DFT results

Task: estimate the DFT-r2SCAN result for Ti2SO10H6 (C2/c, monoclinic).
Answer: magnetic moment 0.0 μB per atom

Task: estimate the r2SCAN+rVV10 result for Mg10C9N18Cl2 (P-3m1, trigonal).
Answer: formation energy -0.9 eV per atom

Q: What does DFT-r2SCAN give for Gd7ZrTa8O32 (C2)?
A: The shear modulus is 73 GPa and the Young's modulus is 189 GPa.

Task: estimate the DFT-r2SCAN result for Sc15FeO24 (R-3, rhombohedral).
Answer: shear modulus 85 GPa and Young's modulus 222 GPa

Task: estimate the r2SCANh result for TaTi2P6SeO24 (R3, rhombohedral).
Answer: computed band gap 1.8 eV

Q: What does DFT-HSE06 give for MgSe (P63/mmc)?
A: The computed least direct gap is 3.48 eV.
As measured, MgSe (zinc blende, F-43m) has a band gap of 4.05 eV (300 K).

Task: estimate the DFT-HSE06 result for Cu2SrBaTeSeF2 (P4/nmm, tetragonal).
Answer: formation energy -2.2 eV per atom

Task: estimate the DFT-HSE06 result for AlY2LuO6 (P2_1/c, monoclinic).
Answer: computed band gap 6.6 eV

Task: estimate the DFT-r2SCAN result for AlCoO3 (C2/m, monoclinic).
Answer: magnetic moment 0.0 μB per atom

Q: What does DFT-r2SCAN give for alpha-Ta5Si3 (I4/mcm)?
A: The volume is 16 Å³ per atom.
Experimentally, it has a volume of 15.44 Å³/atom (diffraction).

Task: estimate the DFT-r2SCAN result for In2OsZrHf (I4mm, tetragonal).
Answer: formation energy -0.3 eV per atom

Task: estimate the DFT-r2SCAN result for the neutral V_O defect in TiHfCa2O6 (P2_1/c, monoclinic).
Answer: change of the net moment by a vacancy 0.00 μB

Task: estimate the DFT-r2SCAN result for the (213) CaCs2SiO4 surface (I-4, tetragonal) (remark: perhaps lowered by a distortion).
Answer: surface energy 0.7 J/m²

Q: What does DFT-PBEsol give for TaGaSb (P4/nmm)?
A: The shear modulus is 89 GPa and the Young's modulus is 220 GPa.

Q: What does DFT-r2SCAN give for LiTiWSbO8 (P-421m)?
A: The volume is 11 Å³ per atom.

Task: estimate the HSEsol result for Sn3Pt2Pb3O16 (P2, monoclinic).
Answer: magnetic moment 0.0 μB per atom

Task: estimate the r2SCAN+rVV10 result for the (100) WCuCsTe4 surface (I-4, tetragonal).
Answer: ionization energy 4.8 eV

Q: What does DFT-PBEsol give for Er3RhB4 (Pmmm)?
A: The volume is 13 Å³ per atom.

Task: estimate the DFT-r2SCAN result for the (101) face of zirconium diantimonide (ZrSb2) (P4/nmm, tetragonal).
Answer: surface energy 0.7 J/m²

Task: estimate the DFT-r2SCAN result for Pt12Mn4B (Im-3m, cubic).
Answer: formation energy -0.5 eV per atom

Q: What does DFT-r2SCAN give for the (001) Ir2Cr3KS8 surface (C2/m, monoclinic)?
A: The surface energy is 0.6 J/m².

Task: estimate the the study of doping limits (r2SCAN, against HSE06's band edges) result for Sn20Zn19CdN40 (P1, triclinic).
Answer: n-type doping limit below the conduction-band bottom -1.17 eV and p-type doping limit above the valence-band top 1.47 eV

Task: estimate the DFT-r2SCAN result for GaTl2Hf4N2 (P-6m2, hexagonal).
Answer: shear modulus 75 GPa and Young's modulus 188 GPa

Q: What does DFT-r2SCAN give for AlMn9 (P4/mmm, tetragonal) (element: Al)?
A: The surface energy of the lowest termination of the easiest face is 1.56 J/m² and the share of Al in the easiest face as seen from above is 41 %.

Q: What does r2SCAN+rVV10 give for silver (Ag) (P-3m1, trigonal)?
A: The formation energy is 0.1 eV per atom.

Task: estimate the r2SCAN+rVV10 result for the (201) surface of Mn2GeTe4 (Pnma).
Answer: surface energy 0.5 J/m²

Q: What does the study of doping limits (r2SCAN, against HSE06's band edges) give for BeMgLiSi2B11 (Cmc2_1, orthorhombic)?
A: The p-type doping limit above the valence-band top is 1.23 eV, the n-type doping limit below the conduction-band bottom is 0.66 eV and the lower doping limit is 0.66 eV.

Q: What does DFT-r2SCAN give for the (10-1) Ni12Sb3As2 surface (P2/m, monoclinic)?
A: The adsorption energy of whole H2 in r2SCAN is -0.46 eV.

Task: estimate the DFT-r2SCAN result for Pt27Cu5 (I4/mmm) (face: (1 1 2)).
Answer: surface energy of the lowest termination of (112) 1.51 J/m²

Q: What does r2SCAN+U give for Ti11FeO24 (Immm, orthorhombic)?
A: The shear modulus is 108 GPa and the Young's modulus is 280 GPa.

Q: What does DFT-r2SCAN give for AlB2-type manganese diboride?
A: The volume is 8 Å³ per atom.
When MnB2 (P6/mmm) is measured, the volume is 7.93 Å³/atom (diffraction).

Task: estimate the DFT-r2SCAN result for MgBeAl2Si2N6 (P1).
Answer: density 3.21 g/cm³, energy above competing phases 45 meV/atom and cohesive energy 5.65 eV/atom